Calculated properties

## O2Sn (P63mc, No. 186), 2D form, 1 layer
LDA results
cleavage energy: 0.21 J/m²

## GeMgO6Sn4 (Pmm2, No. 25)
LDA results
remark: doubtful: it includes the strain energy of another functional's geometry
energy of mixing from MgSn5O6 and MgGe5O6 in the Pmm2 structure: 4.208 meV/atom

## Sc2AlN3 (Cmcm), (001) surface, 4.3 Å film
LDA results
electron affinity: 2.78 eV

## Ge2NbTi (Cmmm, No. 65), (010) face, 9.4 Å film
PBEsol results
surface energy: 1.25 J/m²

## PdNi4 (R-3m), (10-11) surface, 4.4 Å film
MACE-MPA-0 (machine-learned potential) results
surface energy: 1.98 J/m²

## In2Te5 (I4/m, No. 87)
PBEsol results
hole mass (harmonic mean over directions): 0.291 m_e
shear modulus (Hill average): 15.26 GPa
Young's modulus (Hill average): 36.37 GPa
elastic constant C11: 42.32 GPa
elastic constant C12: 3.48 GPa
elastic constant C13: 8.44 GPa

## GeSi3 (R3m, No. 160), neutral F_i defect, 32-atom cell
PBEsol results
largest shift of a host atom: 0.311 Å

## AlN4Sc2Y (R3m, No. 160), neutral V_Sc defect (site 2 of 2), 32-atom cell
PBEsol results
remark: doubtful: the moment doesn't fit the electron count, so bands are partly filled on this k-mesh
net spin moment of the cell: 1.153 μB
largest spin moment on one atom: 0.134 μB

## NaSb2Te4Tl (P-1, No. 2)
PBEsol results
lattice constant a: 4.392 Å
lattice constant b: 7.597 Å
lattice constant c: 8.014 Å

## GeNi4Si3 (Pm, No. 6), Co_Si defect (site 1 of 3), 1 in 12
PBE results
substitution energy: 1.84 eV

## zinc-blende AlP, (110) face, 5.8 Å film
PBEsol results
electron affinity: 5.26 eV

## CsCl-type BrRb
PET-OMat-S+D3(BJ) (machine-learned potential) results
volume: 34.7 Å³ per atom
lab value: BrRb (Fm-3m): volume = 40.65 Å³/atom (diffraction)

## GeIrPtSi (Pmc21, No. 26), (010) face, 18.2 Å film
PBE results
work function: 4.87 eV

## C40 NbSi2 (P6222), (0001) surface, 6.6 Å film
PBE results
density of states within about 0.2 eV of the Fermi level: 0.876 states/eV per atom

## Cd2S3Te2Zn3 (R3m, No. 160), neutral V_S defect (site 2 of 3), 30-atom cell, from the pure elements
r2SCAN results
formation energy: 3.41 eV

## AgAsBiI (R3m, No. 160), (11-20) face, 10.4 Å film
PBEsol results
remark: doubtful: the cells may differ in a second way, such as a distortion that only some of them made, so their differences needn't come from the stated change
electron affinity: 4.43 eV